When ordered Hf0.5Ti0.5O2 (I-4m2) is calculated with DFT (PBEsol), the theoretical lowest direct band-gap energy E_dir is 2.532 eV. When a (100) slab of ordered ZnS0.8Te0.2 (I-4m2) (3.9 Å film) is calculated with DFT (LDA) (remark: doubtful: the cells may differ in a second way, such as a distortion that only some of them made, so their differences needn't come from the stated change), the theoretical lowest direct band-gap energy E_dir is 1.757 eV. We ran DFT (PBE) on KScO2 (R-3m) and found that its theoretical lowest direct band-gap energy E_dir is 4.158 eV. Experimentally, bulk ZnSnAs2 (I-42d) has a band gap of 0.7 eV (polycrystal, thermal gap from Arrhenius slope of high-temperature conductivity). We ran HSEsol on a (11-20) slab of ZnSnAs2 (P3m1) (8.4 Å film) and found that its theoretical lowest direct band-gap energy E_dir is 1.013 eV. When Al4GeO8 (C2/m) is calculated with DFT (PBEsol), the theoretical lowest direct band-gap energy E_dir is 3.838 eV. Experiment gives bulk Ga0.25Al0.75As (alloy, F-43m) a smallest direct gap of 2.42 eV (300 K, Schottky barrier photoresponse). We ran PBE+D3 on the (11-20) surface of GaAl3As4 (R3m) (4.0 Å film) and found that its theoretical lowest direct band-gap energy E_dir is 2.093 eV. We ran DFT (PBE) on a (11-20) film of Al2CTe (about 7 Å thick (on the ordered crystal's own axes), with Se for the outermost Te) and found that its theoretical lowest direct band-gap energy E_dir is 0.978 eV. Measurements on Ga4PAs3 (alloy, F-43m) find a band gap of 1.72 eV (film, photoluminescence). We ran HSE03 on the (11-20) surface of Ga4PAs3 (R3m) (10.1 Å film) and found that its theoretical lowest direct band-gap energy E_dir is 1.508 eV. Measurements on bulk InSe (P63/mmc) find a band gap of 1.34 eV (single crystal, 17 K, optical absorption edge). We ran PBE0@PBE on a 2D slab of beta-InSe (1 layer) and found that its theoretical lowest direct band-gap energy E_dir is 3.061 eV. We ran HSE06@PBE on GeSiO4 (P-421m) and found that its theoretical lowest direct band-gap energy E_dir is 4.615 eV. When In3Ga3Se5Te (Cm) is calculated with PBE0@PBE, the theoretical lowest direct band-gap energy E_dir is 1.833 eV. We ran LAK on a (100) slab of ordered In0.6Ga0.4As (I-4m2) (4.3 Å film) and found that its theoretical lowest direct band-gap energy E_dir is 1.451 eV. Measurements on bulk AgP2BiSe6 (R-3) find a smallest direct gap of 1.67 eV (20 K, micro-thermoreflectance). We ran DFT (LDA) on a sheet of AgP2BiSe6 (R-3) (2 layers) and found that its theoretical lowest direct band-gap energy E_dir is 1.301 eV. In the lab, GaCuO2 (Pna21) shows an optical gap of 1.47 eV (at an unstated temperature, by diffuse reflectance, on a powder). When 2H-GaCuO2 (P63/mmc) is calculated with DFT (PBE), the theoretical lowest direct band-gap energy E_dir is 1.470 eV. In experiments on bulk BaCd2As2 (P-3m1), the band gap is 0.73 eV (powder, photoluminescence). We ran DFT (LDA) on a (10-11) slab of CaAl2Si2-type BaCd2As2 (P-3m1) (10.4 Å film) and found that its theoretical lowest direct band-gap energy E_dir is 0.371 eV. Experimentally, bulk CdSe (hexagonal, P63mc) has a band gap of 1.74 eV. We ran HSE06@PBE on the (11-20) surface of wurtzite CdSe (P63mc) (4.3 Å film) and found that its theoretical lowest direct band-gap energy E_dir is 2.958 eV. Measurements on bulk BaSe (NaCl type, Fm-3m) find a smallest direct gap of 3.66 eV (single crystal, 2 K, direct gap at X point). When a (110) slab of rock-salt BaSe (9.3 Å film) is calculated with HSE06@PBE, the theoretical lowest direct band-gap energy E_dir is 2.886 eV. We ran HSE06@PBE on the (010) surface of GeSi2N4 (P21/m) (5.9 Å film) and found that its theoretical lowest direct band-gap energy E_dir is 2.865 eV. We ran r²SCANh on a (110) slab of Sc2AlN3 (I4/mmm) (11.0 Å film) and found that its theoretical lowest direct band-gap energy E_dir is 1.798 eV. Experimentally, bulk ZnSe (F-43m) has a band gap of 2.82 eV. When the (110) surface of zinc-blende ZnSe (F-43m) (8.0 Å film) is calculated with HSE06@PBE, the theoretical lowest direct band-gap energy E_dir is 2.870 eV. We ran DFT (PBEsol) on a (11-20) slab of InAl2P2As (P3m1) (4.0 Å film) and found that its theoretical lowest direct band-gap energy E_dir is 2.069 eV. We ran HSE06@PBE on a (010) slab of InGaAlP3 (Cm) (3.9 Å film) and found that its theoretical lowest direct band-gap energy E_dir is 2.940 eV. Measurements on AlGa2N3 (alloy, P63mc) find a band gap of 4.09 eV (film, photoluminescence peak). We ran HSE06@PBE on a (100) slab of AlGa2N3 (Imm2) (4.7 Å film) and found that its theoretical lowest direct band-gap energy E_dir is 2.693 eV. As measured, bulk Si (Fd-3m) has a smallest direct gap of 3.38 eV (298 K, approximate, transition at zone centre, electromodulation reflectance). When the (11-20) surface of hexagonal diamond Si (P63/mmc) (5.7 Å film, hydrogen-capped) is calculated with HSE06@PBE, the theoretical lowest direct band-gap energy E_dir is 3.070 eV. In experiments on Si3N4 (cubic spinel, Fd-3m), the band gap is 4.8 eV (powder, soft X-ray absorption and emission spectroscopy). When beta-Si3N4 (P63/m) is calculated with PBEsol+D3(BJ), the theoretical lowest direct band-gap energy E_dir is 4.389 eV. When ordered Hf0.75Zr0.25S2 (P2/m) is calculated with DFT (LDA), the theoretical lowest direct band-gap energy E_dir is 0.811 eV. We ran HSE06@PBE on CdI2-type HfS2 and found that its theoretical lowest direct band-gap energy E_dir is 2.783 eV. Experiment gives WSSe (alloy, P63/mmc) an optical gap of 1.77 eV (1 layer, micro-photoluminescence peak). When WSSe (P-3m1) is calculated with LDA (VWN), the theoretical lowest direct band-gap energy E_dir is 1.695 eV. Experiment gives bulk C (diamond, Fd-3m) a smallest direct gap of 7.4 eV (300 K). When a (110) slab of diamond (C) (5.0 Å film, hydrogen-capped) is calculated with HSE06@PBE, the theoretical lowest direct band-gap energy E_dir is 3.184 eV. Measurements on MgGeN2 (Pna21) find a band gap of 4.28 eV (film, optical transmittance). We ran DFT (PBEsol) on a (100) slab of orthorhombic MgGeN2 (Pna21) (11.0 Å film) and found that its theoretical lowest direct band-gap energy E_dir is 1.454 eV. We ran HSEsol on a (11-20) slab of ordered Sc0.5In0.5N (R-3m) (6.6 Å film) and found that its theoretical lowest direct band-gap energy E_dir is 1.254 eV. When CsSrCl3 (Cmcm) is calculated with HSE06@PBE, the theoretical lowest direct band-gap energy E_dir is 6.804 eV.